Calculated properties

Task: estimate the DFT-PBEsol result for In$_{3}$PAs$_{2}$ (Imm2, no. 44).
Answer: calculated band gap 0.00 eV
In the lab, In3PAs2 (alloy, F-43m) shows a band gap of 0.7 eV (0 K, transmission edge and photoluminescence).

Task: estimate the DFT-HSE06 result for the Ti-Ni-Pt compound Ti$_{2}$NiPt (P4mm, no. 99).
Answer: calculated band gap 0.00 eV

Q: What does DFT-HSE06 give for the Sc-Ti compound ScTi$_{3}$ (Cmcm, no. 63)?
A: The calculated band gap is 0.00 eV.

Q: What does DFT-r2SCAN give for the strontium titanium ruthenium oxide Sr$_{2}$TiRuO$_{6}$ (Fm$\bar{3}$m, no. 225)?
A: The calculated band gap is 0.00 eV.

Q: What does DFT-HSE06 give for the Sc-Hf-Ta compound ScHf$_{3}$Ta$_{2}$ (P$\bar{6}$2m, no. 189)?
A: The calculated band gap is 0.00 eV.

Q: What does DFT-HSE06 give for NaCl-type CdS (biaxially strained by +1% in the (111) plane)?
A: The calculated band gap is 1.18 eV.
In the lab, unstrained CdS (wurtzite, zincblende) shows a band gap of 2.42 eV (300 K, direct).

Q: What does DFT-HSE06 give for cubic diamond (C)?
A: The calculated band gap is 5.30 eV.
Experimentally, it has a band gap of 5.48 eV (diamond, 298 K).

Q: What does MN15-L give for L12 TiCo3 (Pm-3m) (-3.6% biaxial strain in the (111) plane, other dimensions held) (remark: doubtful)?
A: The calculated band gap is 0.00 eV.